{"formula": "In4TeSSe2", "sg": "Cm", "case": "sheet, 2 layers", "xc": "PBE+D3(BJ)", "remark": "doubtful", "EA [eV]": 4.81}
{"formula": "Cd3HgZnTe5", "sg": "Cm", "xc": "DFT-PBE", "average electron effective mass [m_e]": 0.04}
{"formula": "ordered In0.5Ga0.5Se", "sg": "R3m", "case": "ultrathin sheet, 2-layer stack", "xc": "PBE+D3(BJ)", "remark": "doubtful", "EA [eV]": 4.67}
{"formula": "MgMn6AlGa2As3", "sg": "P-6m2", "xc": "DFT-PBE", "volume per atom [Å3/atom]": 14.5}
{"formula": "Bi2InSbTe6", "case": "ultrathin sheet", "xc": "PBE0@PBE", "remark": "doubtful", "EA [eV]": 4.16}
{"formula": "FePtPdNi", "sg": "Pmmm", "case": "Ga-for-Fe substitution (Ga(Fe)), 12.5% Ga doping", "xc": "DFT-PBEsol", "lattice parameter a [Å]": 3.607, "b-axis length [Å]": 3.798, "unit-cell edge length c [Å]": 3.820, "average distance from the dopant site to its 12 nearest neighbors [Å]": 2.671, "relative variation of the volume per atom [%]": 0.295}
{"formula": "MoB4", "sg": "Immm", "xc": "revPBE", "electronic density of states near the Fermi level (within about 0.4 eV) [states/eV per atom]": 0.105}
{"formula": "BiSbSeTe2", "sg": "R3m", "case": "ultrathin sheet, 1L nanosheet", "xc": "PBE0@PBE", "calculated E_g [eV]": 1.68}
{"formula": "ordered Ge0.875Si0.125", "sg": "R3", "case": "As-for-Si substitution (As(Si)), 1 in every 4 substituted", "xc": "DFT (LDA)", "lattice parameter a [Å]": 9.692, "unit-cell edge length c [Å]": 5.957, "average distance from the dopant site to its 4 nearest neighbors [Å]": 2.503, "relative variation of the volume per atom [%]": 0.888}
{"formula": "CdZrO3", "sg": "R3c", "xc": "DFT-PBEsol", "calculated E_g [eV]": 2.57}
{"formula": "Ga2NP", "sg": "P3m1", "case": "(11-20) surface plane, 5.3-Å-thick slab", "xc": "vdW-DF2", "remark": "doubtful: it includes the strain energy of another functional's geometry", "surface energy per unit area [J/m²]": 0.54}
{"formula": "ordered NiCl1.5Br0.5", "sg": "C2/m", "xc": "DFT-PBE", "hole effective mass (harmonic mean over directions) [m_e]": 1.019, "max. atomic spin moment m_s [Bohr magnetons]": 1.477}
{"formula": "KNaSe", "sg": "F-43m", "xc": "RPBE", "remark": "doubtful: it includes the strain energy of another functional's geometry", "alloy formation enthalpy from the Fm-3m parent compounds K2Se and Na2Se [meV per atom]": 51.36}
{"formula": "Mg2TiSiO6", "sg": "R3", "xc": "DFT-r2SCAN", "calculated E_g [eV]": 3.82}
{"formula": "InGa4As4Sb", "sg": "R3m", "xc": "PET-OMat-S+D3(BJ) (machine-learned potential)", "formation enthalpy [eV atom⁻¹]": -0.20}
{"formula": "Ti4Al2CN", "sg": "P-3m1", "case": "neutral Al monovacancy (V(Al)), cell size N_atoms = 32", "xc": "DFT-r2SCAN", "electronic density of states near the Fermi level (within about 0.4 eV) [states/eV per atom]": 0.513}
{"formula": "beta-NbNO", "case": "(010) surface plane, 7.5-Å-thick slab", "xc": "HSE06@PBE", "calculated E_g^dir [eV]": 1.936, "experimental value": "NbNO (P21/c): optical gap = 2.1 eV (at an unstated temperature, on a film)"}
{"formula": "HfGeSiN4", "sg": "Cc", "xc": "DFT-PBEsol", "remark": "doubtful", "formation enthalpy [eV atom⁻¹]": -0.89}
{"formula": "MoReS4", "sg": "Pmmn", "xc": "PBE+D3(BJ)", "volume per atom [Å3/atom]": 17.0}
{"formula": "Y3LuN4", "sg": "Pm-3m", "xc": "DFT-PBE", "Hill-averaged shear modulus G_H [GPa]": 126.2, "E_Hill [GPa]": 301.2, "alloy formation enthalpy from the Fm-3m parent compounds YN and LuN [meV per atom]": 14.97, "isotropic Poisson ratio (VRH)": 0.194, "aggregate compressional wave velocity V_P [km s⁻¹]": 6.804, "S-wave velocity of the polycrystalline material [km s⁻¹]": 4.193}
{"formula": "Ta3Cu", "sg": "Pm-3m", "case": "(111) surface plane, 4.6-Å-thick slab", "xc": "DFT-PBEsol", "electron work function [eV]": 4.59}
{"formula": "ordered Sn0.5Ge0.5O2", "sg": "P-421m", "xc": "SevenNet-l3i5+D3(BJ) (machine-learned potential)", "volume per atom [Å3/atom]": 11.0}
{"formula": "SnO", "sg": "Pmn21", "case": "ultrathin sheet, 4-layer stack", "xc": "DFT-HSE06", "ionization potential (IP) [eV]": 5.51, "experimental value": "SnO (P4/nmm): ionisation energy = 4.65 eV (film, p-type, measured in air, photoelectron spectroscopy in air)"}
{"formula": "Sc3AlInN5", "sg": "Cm", "case": "neutral Sc vacancy (site 3 of 3), 30-atom cell", "xc": "DFT-PBEsol", "total spin magnetic moment of the cell [Bohr magnetons]": 0.935, "max. atomic spin moment m_s [Bohr magnetons]": 0.051}
{"formula": "ordered WS1.75Se0.25", "sg": "P3m1", "case": "neutral antisite S on the Se sublattice (S(Se)), cell size N_atoms = 48", "xc": "DFT-PBE", "calculated maximum gap around the Fermi energy [eV]": 0.793, "calculated E_LUMO − E_HOMO [eV]": 0.793}
{"formula": "cubic Ag2O", "case": "(111) surface plane, 10.9-Å-thick slab", "xc": "WC", "remark": "doubtful: it includes the strain energy of another functional's geometry", "surface energy per unit area [J/m²]": 0.64}
{"formula": "NiAl4", "sg": "I4/m", "case": "(110) surface plane, 13.0-Å-thick slab", "xc": "DFT-PBEsol", "electron work function [eV]": 4.46}
{"formula": "Hf4Zr3ScSi4Ge4", "sg": "Cm", "xc": "RPBE", "remark": "doubtful: it includes the strain energy of another functional's geometry", "formation enthalpy [eV atom⁻¹]": -0.72}
{"formula": "CdMgZn2Te4", "sg": "Pm", "xc": "DFT-PBEsol", "remark": "doubtful", "static relative permittivity": 10.5}
{"formula": "In3GaSe4", "sg": "Pm", "case": "sheet, 2 layers", "xc": "r²SCAN+D3(BJ)", "remark": "doubtful", "ionization potential (IP) [eV]": 5.76}
{"formula": "Mo4SeS5Te2", "case": "sheet", "xc": "LAK", "remark": "doubtful: it includes the strain energy of another functional's geometry", "formation enthalpy [eV atom⁻¹]": -0.70}
{"formula": "GaAlAsSb", "sg": "R3m", "xc": "SevenNet-0 (machine-learned potential)", "volume per atom [Å3/atom]": 27.0}